First-principles data

MgGeN2 [R-3m] / HSE06 / theoretical band gap: 3.8 eV [measured: MgGeN2 (Pna21): band gap = 4.28 eV (film, optical transmittance)]
coesite (SiO2) [C2/c] / PBEsol+D3(BJ) / theoretical band gap: 5.8 eV [measured: SiO2 (phase not stated): band gap = 9.0 eV (300 K)]
CsTl₂InBr₄ [P2/m, no. 10], constrained to the RbTl₂InBr₄ lattice / HSE06 / theoretical band gap: 2.7 eV
Zr₃Hf₂AlC₂ [P3m1, no. 156] / HSE03+SOC / theoretical band gap: 0.0 eV
Sn₂Si₂CGe₃ [Amm2, no. 38], under an applied pressure of 6 GPa / HSE06 / theoretical band gap: 0.0 eV
ScNbO₄ [C2/m, no. 12] / LDA / theoretical band gap: 3.2 eV [measured: ScNbO4 (monoclinic wolframite-type, P2/c): band gap = 4.8 eV (powder, UV-vis diffuse reflectance)]
Cd₄Al₃GaAs₄O₄ [P1, no. 1] / DD-r²SCANH+SOC / theoretical band gap: 1.3 eV
CCl2F2 [Fdd2], at 6 GPa / DD-r²SCANH / theoretical band gap: 9.4 eV